tantalum niobium silicide (TaNbSi) in P3m1, #156
functional: r²SCAN
elastic tensor component C13: 140.8 GPa
elastic tensor component C33: 279.2 GPa
elastic tensor component C44: 77.42 GPa
direction-averaged ω_p: 4.702 eV
intraband plasma energy for polarisation parallel to the basal plane: 4.992 eV
ω_p ∥ c: 4.062 eV

titanium niobium nitride (Ti3NbN4) in P4/mmm, #123
functional: PBEsol
elastic tensor component C33: 683.5 GPa
elastic tensor component C44: 147.0 GPa
ν_H: 0.250
longitudinal sound speed in the polycrystalline material: 9.392 km s⁻¹
polycrystalline transverse sound velocity: 5.421 km s⁻¹
Debye temperature from elastic constants: 842.1 K

B2 RuGa in Pm-3m, #221, +2% equibiaxial strain in (110), other strain components zero
functional: PET-MAD-S 1.6 (machine-learned potential)
softest optical mode frequency at q = 0 (negative if unstable): 179.1 cm^-1

alpha-NiS in P63/mmc
functional: PBEsol
volume: 13 Å³/atom
measured: volume 13.71 Å³/atom (300 K, diffraction)